Calculations on Ba_Al in α-Al2O3 (R-3c) (orientationally averaged, 1×10²⁰ cm⁻³ defects in the -1 charge state, Ba displaced from the lattice site on relaxation, without phonon–carrier scattering) with r2SCAN + T-matrix and Boltzmann transport (remark: this method missed its lab check on dopants that give free carriers; the defect's scattering is probably a little low) yield a lattice thermal conductivity at 300 K (with only the defect's force-constant change) of 31.8 W/(m K).
Calculations on an O atom (bonded to 1 In and 2 Ga at 1.87 to 2.22 Å) in amorphous In-Ga-Zn oxide (In:Ga:Zn = 2:2:1) (defect-free, quenched sample 8) with r2SCAN meta-GGA (remark: such values missed their lab check; a learned potential made the glass) yield a quadrupole coupling C_Q of ¹⁷O of 6.64 MHz and a field-gradient asymmetry η of 0.14.
With rev-vdW-DF2, we obtain for the dissociation of BOC(CF3)(CHC(CF3)(O))* into hfac* and B* on Rh(211) (hfac: hexafluoroacetylacetonate) (remark: the barrier may be too low, as DFT didn't follow the whole path) a B-O distance in the transition state (breaking bond) of 2.39 Å, a magnitude of the transition state's imaginary frequency (rigid slab) of 50 cm-1, a net Bader charge on the adsorbate in the transition state of -0.53 e and a zero-point correction to the forward barrier of -0.03 eV.
With RPBE//rev-vdW-DF2, we obtain for CH3C(C)OH adsorbed on the Ir(111) surface (remark: the same calculation in rev-vdW-DF2 missed its lab check) a formation energy (against CH4(g), H2O(g) and H2(g)) of 3.39 eV.
With PBE0-D3(BJ), we obtain for the gas-phase reaction Co(dmap)2 + H2O → Co(OH)(dmap) + Hdmap (dmap: 1-dimethylamino-2-propoxo) (remark: not checked against measurements; the saddle lies below the separated products; the products need a change of spin; the barrier from the reactants' complex may be much higher) an activation enthalpy at 298 K (one step, from separated reactants) of 10.7 kJ/mol and an activation entropy at 298 K and 1 bar (one step, from separated reactants) of -155 J/(mol K).
With r2SCAN+rVV10, we obtain for a free-standing ZrO2 slab (parent phase: polar orthorhombic Pca21, orientation: (010), cation layers: 6) (polar c axis, 1 O replaced with Cl (2 Cl per O) on each face of a 27 Å² surface cell) (remark: not checked against measurements) a surface energy (mean of both faces, relative to the crystal and free HCl and H2O at 0 K) of 1.06 J/m2, an energy relative to the bulk monoclinic (P21/c) phase and free HCl and H2O at 0 K of 330.9 meV per cation, an energy of the crystal that it was cut from relative to the bulk monoclinic (P21/c) phase of 34.8 meV per cation, an energy change from the bare film (per O replaced by 2 Cl, taking up HCl and giving off H2O, negative if favorable) of -1.726 eV, a magnitude of the difference between its faces' vacuum levels of 0.00 eV and a change in ionisation energy from the bare film (from the bulk band edge, mean of both faces) of 1.26 eV.
Calculations on CF3CF⁺ formation from gas-phase C2F5 (e⁻ + C2F5 → CF3CF⁺ + F + 2e⁻) (parent molecule: pentafluoroethyl radical) with PBE0-D3(BJ)//ωB97X-D3(BJ) (remark: not checked against measurements) yield a thermochemical threshold energy at 0 K of 15.16 eV.
With r2SCAN molecular dynamics, we obtain for the recoil ejection of O from the surface of amorphous SiO2 with 1.4 free OH per nm² (kick along the outward normal to the O atom, which has 2 O-Si bonds to the surface and lies 0.64 Å below the highest atom, 1.45 nm² cell at 0 K, one trajectory after a recoil of 11.25 eV) (remark: a learned potential made the glass) a kinetic energy of the O along the normal (at 4.75 fs) of 9.32 eV, a kinetic energy of the O along the normal (at 10.37 fs) of 5.53 eV, a kinetic energy of the O along the normal (at 18.17 fs) of 2.36 eV, a kinetic energy of the O along the normal (at 27.17 fs) of 1.51 eV, a kinetic energy of the O along the normal (at 40.67 fs) of 0.92 eV and a kinetic energy of the O along the normal (at 57.17 fs) of 0.66 eV.
With r2SCAN with HSE06 band edges, we obtain for Ar_i in Si-I (remark: a lower state may be missing) an only stable charge of 0.00 e.
Calculations on the reaction Hf(MeCp)2Me(OMe) → Hf(MeCp)2(OMe)* + Me* (Hf(MeCp)2Me(OMe) = methoxo(methyl)bis(methylcyclopentadienyl)hafnium) on Cu2O(100) slab with 5.6 bridge-bonded OH per nm² (native Cu oxide model) (in-plane cell area 1.43 nm²) with r2SCAN+rVV10 yield a Bader charge of the reacting Cu atom at the transition state of 0.63 e, a Bader charge of the reacting O atom at the transition state of -1.23 e, a Bader charge of the reacting Hf atom at the transition state of 2.34 e and a Bader charge of the reacting C atom at the transition state of -0.51 e.
Calculations on an O atom (bonded to 2 In and 1 Zn; 3.71 Å from the defect) at an O vacancy (charge 0; the missing O was bonded to 2 In and 1 Zn; nearest metals In at 1.7 Å, In at 2.0 Å, Zn at 2.6 Å, Ga at 3.4 Å and Ga at 3.7 Å) in InGaZnO4 in the amorphous phase with r2SCAN meta-GGA (remark: not checked against measurements; a learned potential made the glass; with the core hole its sign may differ) yield an initial-state O 1s binding-energy shift (relative to its element's mean in the defect-free film) of -0.35 eV and an initial-state O 1s binding-energy shift (relative to the same atom without the defect) of -0.09 eV.
With ωB97M-V//ωB97X-D3(BJ), we obtain for the gas-phase ligand exchange Mo(CH2CHCH2)Cp(CO)2 + AlH3 → MoH(CH2CHCH2)(CO)2 + AlH2Cp (remark: not checked against measurements) a transition-state enthalpy at 298 K (relative to the separated reactants, singlet path, step 1 of 2) of 55.9 kJ/mol.
With HSE06+rVV10 on r2SCAN+rVV10 geometries, we obtain for one nickel atom on an unsupported GaSe monolayer with one selenium vacancy on the upper side (remark: the same calculation in r2SCAN+rVV10 missed its lab check) a binding energy (at its deepest site, against the free atom, positive if bound) of 4.51 eV and an energy relative to the free atom (at the transition state for passing through) of -2.04 eV.
Calculations on the reaction N-H* + SiH2I2 → N-SiH2I* + HI (first ligand exchange) on β-Si3N4(0001) terminated with 6.0 NH2 and 6.0 NH groups per nm² (in-plane supercell area 1.50 nm²) with transition-state theory on rev-vdW-DF2//r2SCAN+rVV10 (remark: r2SCAN+rVV10 missed its lab check on barriers; the products lie above the transition state) yield a log10 of the rate of crossing the barrier in s⁻¹ (from the gas at 1 Torr, per free site, 100 °C) of 2.6, a log10 of the rate of crossing the barrier in s⁻¹ (from the gas at 1 Torr, per free site, 200 °C) of 1.9, a log10 of the rate of crossing the barrier in s⁻¹ (from the gas at 1 Torr, per free site, 300 °C) of 1.5, a log10 of the rate of crossing the barrier in s⁻¹ (from the gas at 1 Torr, per free site, 400 °C) of 1.2, a log10 of the rate constant of crossing the barrier in s⁻¹ (from the adsorbed state, 100 °C) of 9.8 and a log10 of the rate constant of crossing the barrier in s⁻¹ (from the adsorbed state, 200 °C) of 10.3.
Calculations on a vanadium dopant on a Zn site in wurtzite ZnO (P6_3mc) (charge +2, spin 1/2, about Cs symmetry, nucleus: V with 4 O at 1.80 to 1.82 Å, part of the defect and with the most spin) with r2SCAN on HSE06 geometries (remark: not checked against measurements) yield a quadrupole coupling eQVzz/h of ⁵¹V of -7.82 MHz.
Calculations on the Al_Hf-Si_Hf associate in monoclinic HfO2 (charge -1, atom: Si with 4 O at 1.66 to 1.68 Å, part of the defect) with HSE06 ΔSCF on r2SCAN geometries (remark: such values missed their lab check; the frozen core may make Si's shifts 10 to 20% too large) yield a core-level Si 2p binding-energy shift (relative to Si on Hf's site at charge 0) of -0.62 eV.
Calculations on an H atom (neighbours Zn at 1.67 Å (which has 3 O), Zn at 1.86 Å (5 O), In at 2.15 Å (4 O); nearest O at 2.46 and 2.50 Å) at interstitial H (charge -1; as H on metal; nearest metals Zn at 1.7 Å, Zn at 1.9 Å, In at 2.2 Å, Zn at 2.7 Å and Ga at 3.5 Å) in amorphous InGaZnO_x (In/Ga/Zn molar ratio 1/1/2) with r2SCAN meta-GGA (remark: such values missed their lab check, which had only other elements; a learned potential made the glass; usually not the lowest form at this charge) yield a quadrupole coupling C_Q of ²H of 0.043 MHz and a field-gradient asymmetry η of 0.41.
Calculations on the bcc Fe Σ13(320)[001] symmetric tilt GB with r2SCAN meta-GGA (remark: not checked against measurements; r2SCAN probably overstates its magnetism; may depend on the cell's size) yield a work of separation to the crystal's plain, relaxed faces of 3.88 J/m².
Calculations on a gas-phase ligand-exchange intermediate (reactants CuI + Zn(C2H5)2, products Cu(C2H5) + Zn(C2H5)I) (multiplicity 1, old and new bonds coexisting, off-pathway) with r2SCAN-D4//ωB97X-D3(BJ) (remark: not checked against measurements) yield an enthalpy at 298 K relative to the separated reactants of -139.7 kJ/mol.
With harmonic transition-state theory on r2SCAN+rVV10//rev-vdW-DF2, we obtain for NH2(a) → NH(a) + H(a) on RhAl(110)-Al/Rh (remark: the same calculation in rev-vdW-DF2 missed its lab check on barriers) a log10 of the forward rate constant in s⁻¹ (200 °C) of 4.6, a log10 of the forward rate constant in s⁻¹ (300 °C) of 6.1, a log10 of the forward rate constant in s⁻¹ (400 °C) of 7.1 and a log10 of the backward rate constant in s⁻¹ (300 °C, per site at unit coverages) of 1.8.
Calculations on the aqueous oxidation of the Ge-Ge bond of GeH2(GeH3)-GeH3 (a cluster model of germanium) by H2O2 with NH3 (3 extra explicit H2O, preassociated etchant at 1 mol/L, concerted oxidation) with LC-ωPBE-D3(BJ)/SMD//B3LYP-D4 (remark: this method missed its lab check; ωB97M-V's barriers for Ge and SiGe are far above those from measured etch rates) yield a Gibbs energy barrier at 25 °C (largest rise from the reactants or any minimum reached first) of 172.6 kJ/mol and a log10 of the Eyring rate per bond in s⁻¹ (25 °C, 1 mol/L of preassociated etchant) of -17.4.
Calculations on Al(C2H5)3Br(a) → Al(C2H5)3(a) + Br(a) on Al3Sc(111)-Al/Sc with r2SCAN+rVV10//rev-vdW-DF2 (remark: the same calculation in rev-vdW-DF2 missed its lab check; no saddle was found on the path) yield an energy of the proposed path's top above the adsorbed reactant of 0.03 eV.
Calculations on the gas-phase dissociative electron attachment e⁻ + GeCl3(NMe2) → GeCl2(NMe2)⁻ + Cl with ωB97M-V//ωB97X-D3(BJ) (remark: not checked against measurements) yield a thermochemical threshold energy at 0 K of 0.68 eV.
Calculations on Mo(CO)3(a) → Mo(CO)2(a) + CO(a) at the Si-terminated Mo3Si(110) surface with harmonic transition-state theory on rev-vdW-DF2 (remark: this method missed its lab check on barriers; an earlier saddle may be higher) yield a log10 of the forward rate constant in s⁻¹ (200 °C) of 7.1, a log10 of the forward rate constant in s⁻¹ (300 °C) of 8.0, a log10 of the forward rate constant in s⁻¹ (400 °C) of 8.7 and a log10 of the backward rate constant in s⁻¹ (300 °C, per site at unit coverages) of 9.8.
With r2SCAN+rVV10, we obtain for a short-circuited MoN(0001)/ZrO2(111)/MoN(0001) capacitor with a polar Pca2_1 film and N-terminated electrodes (6 cation monolayers, single-domain state, abrupt contacts to NiAs-type MoN strained onto the film, P defined relative to centrosymmetric cubic fluorite) (remark: not checked against measurements; the film became distorted at an interface) a mean out-of-plane polar cation-anion offset in the bulk of 0.17 Å.
Calculations on Sn_Sr in tausonite (SrTiO3) with HSE06 hybrid DFT (remark: the host's gap is unsure) yield a transition level above valence band (+2/0) of 2.03 eV and a transition level below conduction band (+2/0) of 1.30 eV.
Calculations on NH3 adsorbed on Ru(0001) (slab cell with a surface area of 1.02 nm²) with r2SCAN+rVV10//rev-vdW-DF2 yield a mean adsorption energy per adsorbate (negative if bound) (1.0 per nm²) of -1.30 eV, a mean adsorption energy per adsorbate (negative if bound) (2.0 per nm²) of -1.22 eV, a mean adsorption energy per adsorbate (negative if bound) (2.9 per nm²) of -1.15 eV, a mean adsorption energy per adsorbate (negative if bound) (3.9 per nm²) of -1.09 eV, a mean adsorption energy per adsorbate (negative if bound) (4.9 per nm²) of -0.97 eV and a mean adsorption energy per adsorbate (negative if bound) (5.9 per nm²) of -0.88 eV.
Calculations on L12 Al3Lu (Pm-3m) with r2SCAN meta-GGA yield a lattice constant a of 4.1599 Å. In experiments on it, a = 4.191 Å (powder, X-ray diffraction).
Calculations on the amorphous phase of Rh80P20 (structure obtained by quenching the liquid) with r2SCAN on PBEsol geometries (remark: a learned potential made the glass) yield a rough share of the projected density of states at the Fermi level (on Rh) of 99 % and a rough share of the projected density of states at the Fermi level (on P) of 1 %.
With r2SCAN meta-GGA, we obtain for InP (F-43m) (in tension along [100], other stresses relaxed) a lowest phonon frequency (over a small supercell's wavevectors without the translations, negative if imaginary, at 30% tensile strain) of 1.34 THz.
With RPBE//rev-vdW-DF2, we obtain for the reaction CH2CN* → CH2* + CN* on Ni/Si-terminated NiSi(111) an activation barrier from the adsorbed reactant of 2.02 eV.
Calculations on the Ta-terminated rock-salt TaN(111) / C54 TiSi2(001) junction (bottom-to-top sequence, commensurate at 7:3 surface unit cells, largest strain 0.3%, close-packed rows of consecutive crystals misoriented by 18°, indexed with a < b < c) with r2SCAN + Landauer transport (remark: this method missed its lab check on sharp joins of pure metals; an idealized interface) yield a specific resistance of 2.43 fΩ m², a mean electron reflection probability (incident from the lower TaN) of 83.7 %, a mean electron reflection probability (incident from the upper TiSi2) of 49.4 % and a Landauer conductance per area of 0.2740 ×10¹⁵ S/m².